Simulation summary

crystal, space group, system, expt., method, remark, result
Ca2Al2Se5, "Ima2, #46", -, -, GGA-PBEsol, -, minimum optical phonon frequency ω_min at the Γ point (imaginary modes negative) 29.42 cm^-1
AgZn5, "P-62m, #189", -, -, HSE06, -, density of states within about 0.4 eV of the Fermi energy 0.152 states/eV per atom
NbRuSi, "P-6m2, #187", at the lattice parameters of NbRuGe, -, r²SCAN, without LO-TO splitting, highest-frequency Γ mode without LO–TO splitting 326 cm^-1
CrMn2Ni, "P4/mmm, #123", uniaxially strained by +1.5% along [100], -, r²SCAN, doubtful, minimum optical phonon frequency ω_min at the Γ point (imaginary modes negative) 174.0 cm^-1
LaTeO3F, P-1, +0.5% uniaxial strain along [100], -, r²SCAN, -, static dielectric constant κ 8.8
SrRh2GeP, "I4mm, #107", -, -, PET-OMAD-S (machine-learned potential), -, B0 73 GPa
BaMgTe2, "R-3m, #166", -, -, GGA-PBEsol, without LO-TO splitting, highest-frequency Γ mode without LO–TO splitting 203 cm^-1
TaNb5C3, "Cm, #8", -, -, r²SCAN, -, volume per atom 14.0 Å3/atom
ordered AlP0.25As0.5Sb0.25, "I-42m, #121", uniaxially strained by +3% along [100], -, GFN1-xTB (tight binding), -, volume per atom 22.5 Å3/atom
3R-NbSe2, "R3m, #160", biaxially strained by +1% in the (0001) plane, -, LAK, -, density of states within about 0.2 eV of the Fermi energy 0.948 states/eV per atom; average band velocity magnitude at EF 2.229 10⁵ m/s
Na2CdSiSe4, "I-42m, #121", -, -, HSE06, -, calculated electronic band gap 2.77 eV
Cs3Tl2InO6, "C2/m, #12", -, -, r²SCAN, -, static dielectric constant κ 15.4
CaMn2Sb2, "P2_1/m, #11", at the lattice parameters of CaMn2Bi2, -, GGA-PBEsol, -, magnetization M 1.36 μB per atom
ordered Hg0.25Cd0.75S0.5Te0.5, "P3m1, #156", -, -, GGA-PBEsol, -, volume per atom 29.4 Å3/atom
β-CuCNS, "P6_3mc, #186", sheared by +3.6% between the [0001] and [1-100] axes, "CuCNS (rhombohedral beta-CuCNS, R3m): smallest direct gap = 3.84 eV (film, UV-vis absorption)", MGGAC, -, calculated direct band gap 2.911 eV
GaSnSb, P-3m1, -1.5% uniaxial strain along [1-100], -, HSE06, -, strain-induced change in total energy 1.581 meV/atom; tension-positive uniaxial stress -1.090 GPa
Ga2SbBi, "I-42d, #122", at the lattice parameters of Al2SbBi, -, GGA-PBEsol, without LO-TO splitting, highest-frequency Γ mode without LO–TO splitting 203 cm^-1
ordered V3Mo0.5W1.5, "Amm2, #38", -, -, PET-MAD-S 1.6 (machine-learned potential), -, formation energy from the elements -0.11 eV atom⁻¹
Cs2ScGaTe4, C2, -, -, GGA-PBEsol, -, B0 12 GPa
PbB2Se4, I422, -, -, LDA, -, formation energy from the elements -0.21 eV atom⁻¹
HgCaC4N4S4, "I-4, #82", -, -, GGA-PBEsol, -, minimum optical phonon frequency ω_min at the Γ point (imaginary modes negative) -42.39 cm^-1; average high-frequency dielectric constant 3.582; orientationally averaged refractive index in the long-wavelength limit 1.893; birefringence n∥ − n⊥ relative to the optic axis -0.205
cinnabar-type HgTe, -, biaxially strained by -1% in the (11-20) plane, unstrained HgTe (F-43m): volume = 33.50 Å³/atom (diffraction), optB88-vdW, -, volume per atom 31.8 Å3/atom
CuZnAs, "P6_3mc, #186", biaxially strained by +2.4% in the (11-20) plane, -, HSE06, -, strain-induced change in total energy 6.948 meV/atom; average in-plane stress (σxx + σyy)/2 (tensile > 0) 2.427 GPa
Cs2ZnH4, I4/mmm, -, -, r²SCAN, without LO-TO splitting, highest-frequency Γ mode without LO–TO splitting 1274 cm^-1